LaSi6 in #125 / DFT (PBE) / calculated band gap E_g: 0.00 eV
alpha-cristobalite silicon dioxide in #92 / DFT (PBE) / average volume per atom: 15.4 Å^3/atom; vs measured: volume 14.40 Å³/atom (338 K, diffraction)
Na2Si2O5 in Ccc2, +1% biaxial strain in the (001) plane, other dimensions held / DFT (PBE) / elastic strain energy: 1.130 meV per atom / direction-averaged in-plane stress σ_ip (positive for tension): 1.558 GPa
In6Sb5Bi in P-4m2 / DFT (PBEsol) (remark: doubtful: it includes the strain energy of another functional's geometry) / heat of formation: -0.04 eV atom⁻¹
AlKGeO4 in #159 / r2SCAN meta-GGA / crystallographic density D_x: 3.132 g/cm^3 / average nearest-neighbour interatomic distance: 1.913 Å / a-axis lattice constant: 5.238 Å / length of lattice vector c: 9.046 Å / Ge-site bond length averaged over the 4 nearest neighbours: 1.743 Å
VTiO4 in #113 / DFT (PBEsol) / average DOS within approximately ±0.4 eV of the Fermi level: 0.393 states/eV per atom / spin polarization P close to the Fermi level: 80.75 % / highest spin moment of any atom: 0.721 μ_B
WVN2 in #25, uniaxial strain ∥ [001]: -1.6% / r2SCAN meta-GGA / average volume per atom: 9.3 Å^3/atom
ordered Ta0.4Nb0.6C in #166, ε_biax = +1% in the (0001) plane / DFT (PBE) / average DOS within approximately ±0.2 eV of the Fermi level: 0.381 states/eV per atom / elastic strain energy: 3.871 meV per atom / direction-averaged in-plane stress σ_ip (positive for tension): 5.749 GPa
wurtzite indium(III) arsenide in #186, ε_biax = -3% in the (0001) plane / DFT (PBEsol) / average volume per atom: 27.1 Å^3/atom; vs measured: unstrained InAs (F-43m): volume 27.79 Å³/atom (diffraction)
AlInSc3N5 in #8, keeping the Sc3GaAlN5 lattice / DFT (PBE) / electron effective mass m*: 0.46 m_0
TiSn3S4Se4 in C2/m / DFT (PBEsol) / heat of formation: -0.54 eV atom⁻¹
Ca5ZnO6 in Amm2 / r2SCAN meta-GGA / heat of formation: -2.82 eV atom⁻¹
titanium ditelluride, 2D slab, +3.6% equibiaxial in-plane strain / r2SCAN meta-GGA / E_vac − E_F: 5.06 eV
bismuth-V / r2SCAN meta-GGA / crystallographic density D_x: 11.14 g/cm^3 / average nearest-neighbour interatomic distance: 3.433 Å / a-axis lattice constant: 3.965 Å / Bi-site bond length averaged over the 8 nearest neighbours: 3.433 Å; vs measured: Bi (native bismuth, R-3m): density 9.8 g/cm³
FePd3 in #221, keeping the Ni3Fe lattice / DFT (PBE) / calculated band gap E_g: 0.00 eV; vs measured: unstrained FePd3 (Fm-3m): band gap 0 eV (a metal, no gap)
YSc2AlN4 in Cm, +1.5% biaxial strain in the (100) plane, other dimensions held / r²SCAN+rVV10 / harmonic mean of the directional hole effective masses: 0.472 m_0